Formula & Symmetry & System & Method & Remark & Result & observed \\
\hline
ScSCl & Pmmn & - & r2SCAN+D3(BJ) & - & electron effective mass m* 0.87 m₀ & - \\
RbCuTe3 & C2/c & (001) surface, 11.5 Å film & r2SCAN & - & DOS within ~0.2 eV of EF 0.389 states/eV per atom & - \\
Pb6SSe2Te3 & No. 156 & - & r2SCAN & - & lattice parameter along the a axis 4.474 Å; cell parameter along the c axis 21.88 Å & - \\
InGa6P3As4 & P1 & neutral As vacancy (site 1 of 4), 28-atom cell & HSE06 & - & calculated largest Eg near the Fermi energy 0.522 eV; calculated occupied-unoccupied gap 0.000 eV & - \\
Sn4In2PdSr2 (101) & No. 139 & 11.4 Å thick film & r2SCAN+D3(BJ)-ATM & - & electron work function 3.81 eV & - \\
Ge7SSe2Te4 & No. 8 & neutral Ge on the Te site (site 4 of 4), cell size N_atoms = 42 & TASK & - & calculated largest Eg near the Fermi energy 0.401 eV & - \\
VK2Cl3F & No. 71 & Se-for-Cl substitution (next to 1 V), substitution level 1/15 & r2SCAN+D3(BJ)-ATM & not the ground state & net spin magnetisation per cell 14 μB; highest spin magnetic moment among all atomic sites 2.377 μB & - \\
scheelite-type calcium molybdenum oxide & No. 88 & Na-for-Ca substitution, substitution level 1/8 & optB86b-vdW & doubtful: it includes the strain energy of another functional's geometry & substitution energy E_sub 5.52 eV & - \\
Cu5Pt2Ge & No. 55 & Ag-for-Pt substitution, substitution level 1/8 & PBEsol & - & DOS within ~0.4 eV of EF 0.335 states/eV per atom & - \\
Ga5Sc4Ca & No. 123 & - & HSE06 & - & calculated band-gap energy 0.00 eV & - \\
Ga2AlN3 & C2221 & neutral Ga vacancy (site 1 of 2), 48-atom cell & GW (G0W0@r2SCAN) & - & calculated largest Eg near the Fermi energy 1.899 eV; calculated occupied-unoccupied gap 1.473 eV & Ga2AlN3 (alloy, P63mc): band gap = 4.09 eV (film, photoluminescence peak) \\
BaPd2Ge & P63/mmc & (11-20) surface, 4.4 Å film & PET-OMat-S (machine-learned potential) & - & γ_surf 0.70 J m-2 & - \\
Ni2Pt5Co2Fe & No. 123 & - & EAM (force field) & - & elastic stiffness constant C44 91.13 GPa; ν_VRH 0.375; longitudinal acoustic velocity (polycrystalline average) 4.281 km/s; transverse sound velocity vt of the polycrystalline aggregate 1.914 km/s; elastic Debye temperature θD 275.1 K & - \\
ordered LaIn0.25Ga0.75 (11-20) & No. 166 & 10.6 Å thick film & HSE12s & doubtful: it includes the strain energy of another functional's geometry & γ_surf 0.86 J m-2 & - \\
Al4CuAg2Ir & No. 156 & - & HSE06 & - & calculated band-gap energy 0.00 eV & - \\
MoV2Si & No. 40 & neutral Si vacancy, 32-atom host supercell, chemical potentials taken from the elemental phases & r2SCAN & - & energy of formation 5.46 eV & - \\